## fluorite-type MgF2
PET-MAD-S 1.6 (machine-learned potential) results
volume per atom: 9.9 Å³ per atom
measured: MgF2 (P42/mnm): volume 10.73 Å³/atom (diffraction)

## AlGa2P3 [Imm2], at 8 GPa
WC results
theoretical bandgap energy: 1.35 eV

## GeBi2Te4, two-dimensional (2D) nanosheet, +1% uniaxial strain in its plane, at right angles to a shortest lattice vector, other dimensions held
PBE results
mean nearest-neighbor separation: 3.044 Å
out-of-plane distance between the outermost atoms: 11.30 Å
shortest center-to-vertex distance in the Ge coordination polyhedron: 2.863 Å
longest Ge bond length in the first coordination shell: 2.877 Å

## SnMgO2, two-dimensional (2D) nanosheet, -1% biaxial strain in its plane
r²SCAN results
remark: doubtful
longest O bond length in the first coordination shell: 2.816 Å

## ordered Na1.5Li1.5Bi [P3m1]
r²SCAN results
remark: doubtful: it includes the strain energy of another functional's geometry
formation enthalpy: -0.53 eV/atom

## SmLaCrGa6 [F-43m]
PBE results
formation enthalpy: -0.46 eV/atom

## B2PN, two-dimensional (2D) nanosheet, -1.6% uniaxial strain along a shortest lattice vector
LAK results
theoretical bandgap energy: 1.87 eV

## NiCo3Si8 [R-3m], at 4 GPa
PBEsol results
volume per atom: 12.3 Å³ per atom

## ReNbS2Te2, two-dimensional (2D) nanosheet
MACE-MPA-0 (machine-learned potential) results
formation enthalpy: -0.43 eV/atom

## GaYN2 [R3m]
PBE results
polycrystalline shear modulus in the Voigt-Reuss-Hill approximation: 29.42 GPa
modulus of elasticity (Hill average): 81.48 GPa
C11: 176.1 GPa
C12: 77.64 GPa
C13: 78.79 GPa

## 1T-SnSe2 [P-3m1], -3% uniaxial strain along [1-100]
SevenNet-0+D3(BJ) (machine-learned potential) results
remark: without LO-TO splitting
highest optical phonon frequency at Γ: 199 1/cm

## WMoGe2Si2 [C2/m], -1.5% biaxial strain in the (010) plane
PBE results
DOS within ~0.2 eV of EF: 0.123 states/eV per atom

## NaCl-type SnSe, +1% biaxial strain in the (001) plane
PBE results
strain-induced change in total energy: 2.197 meV/atom
average in-plane normal stress (+ tensile, − compressive): 1.242 GPa

## ordered Ge0.75Si0.25 [R-3m]
HSEsol results
theoretical lowest direct band-gap energy E_dir: 0.942 eV

## Ta3CP2 [Amm2]
MACE-MPA-0 (machine-learned potential) results
remark: doubtful: it relaxed to a cell whose proportions differ from the given one's by over 8%
lowest ω_opt(Γ) (< 0 if imaginary): -67.32 1/cm

## CdTe5 [Pmna], +1% uniaxial strain along [010]
r2SCAN+D3(BJ)-ATM results
DOS within ~0.4 eV of EF: 0.480 states/eV per atom

## Ge3Si2C [P3m1]
SCAN results
DOS within ~0.2 eV of EF: 0.074 states/eV per atom

## CuI [P3m1], -2% biaxial strain in the (0001) plane
GLLB-SC results
harmonic average of the effective mass of holes over crystal directions: 0.568 m0
measured: unstrained CuI (γ, F-43m): hole mass 1.4 m_e

## MgZnSbI [P3m1], on the lattice of MgZnAsI
SevenNet-0 (machine-learned potential) results
C11: 40.20 GPa
C12: 41.42 GPa
C13: 35.86 GPa
C33: 51.26 GPa
C44: -5.54 GPa

## cubic double perovskite Ba2BiTaO6, +1.5% uniaxial strain along [001], other dimensions held
PBEsol results
electron band mass: 0.63 m0

## AuNi3 [Pm-3m]
PBE results
lowest ω_opt(Γ) (< 0 if imaginary): 130.4 1/cm

## In2GaAlAs4 [Pmm2], -2.4% biaxial strain in the (100) plane
PBEsol results
volume per atom: 24.6 Å³ per atom

## KAgBr2 [P-3m1], -0.75% biaxial strain in the (0001) plane
CHGNet 0.3.0 (machine-learned potential) results
volume per atom: 29.9 Å³ per atom

## Rb4CuBiBr3 [P-6m2]
PET-OMat-S (machine-learned potential) results
volume per atom: 49.4 Å³ per atom

## MoSeTe [P3m1]
rev-vdW-DF2 results
relative energy taking the P-6m2 atomic ordering with 0% unlike-species pairs as zero: -2.506 meV/atom

## Cd3SeTe2 [P3m1], -2.4% uniaxial strain along [0001]
PET-MAD-S 1.6 (machine-learned potential) results
lowest ω_opt(Γ) (< 0 if imaginary): 19.37 1/cm

## Sn6Te5Se [Amm2]
rev-vdW-DF2 results
formation enthalpy: -0.30 eV/atom

## tetragonal BaTiO3 [P4mm]
PBE results
theoretical bandgap energy: 1.74 eV
measured: band gap 3.2 eV

## L12 NbCo3 [Pm-3m]
PBE results
volume per atom: 12.0 Å³ per atom

## Fe3Ni2Co3Ga2 [P4mm]
RPBE results
net spin moment: 1.35 μ_B/atom

## TiSi [Cmmm], +3% biaxial strain in the (001) plane
LDA results
volume per atom: 14.2 Å³ per atom

## LiIn3As2Se2 [P-4m2]
PBEsol results
mass per unit volume: 5.071 g/cc
mean nearest-neighbor separation: 2.585 Å
lattice parameter a: 4.255 Å
unit-cell parameter c: 11.92 Å
average nearest-neighbor distance at the 4-coordinate Li site: 2.525 Å